* CaCd$_2$Al$_2$Se$_6$ (space group P1): WC calculated lowest direct band-gap energy E$_{dir}$ 1.672 eV
* ordered Cs$_{0.5}$Rb$_{0.5}$SrP (space group P4mm), constrained to the CsRbSr$_2$As$_2$ lattice: LC-ωPBE calculated lowest direct band-gap energy E$_{dir}$ 6.338 eV
* wurtzite-stannite MgCu$_2$SiSe$_4$, -2.4% [010] uniaxial strain: HSE06 calculated lowest direct band-gap energy E$_{dir}$ 2.151 eV
* K$_2$GeBr$_4$ (space group C2/m): TPSS calculated lowest direct band-gap energy E$_{dir}$ 2.694 eV
* InGa4N5 (space group I-4m2): evGW@r2SCAN calculated lowest direct band-gap energy E$_{dir}$ 2.332 eV [experiment: InGa4N5 (alloy, P63mc): band gap = 2.66 eV (film, 45 nm, band-edge photoluminescence peak)]
* LaLuCu$_2$O$_2$Se$_2$ (space group P4mm), ε$_{biax}$ = +2% in the (100) plane: HSE06 calculated lowest direct band-gap energy E$_{dir}$ 1.917 eV
* RaIn$_2$Br$_6$ (space group R3): HSE06+D3(BJ) calculated lowest direct band-gap energy E$_{dir}$ 3.486 eV, G$_H$ 2.94 GPa, isotropic Young's modulus in the Voigt–Reuss–Hill (VRH) scheme 7.96 GPa, elastic constant C$_{11}$ 14.17 GPa, elastic constant C$_{12}$ 6.44 GPa, elastic constant C$_{13}$ 5.13 GPa
* ordered Sn$_{0.5}$Si$_{0.5}$S$_{0.5}$Se$_{1.5}$ (space group P3m1): HSE06+D3(BJ) calculated lowest direct band-gap energy E$_{dir}$ 1.754 eV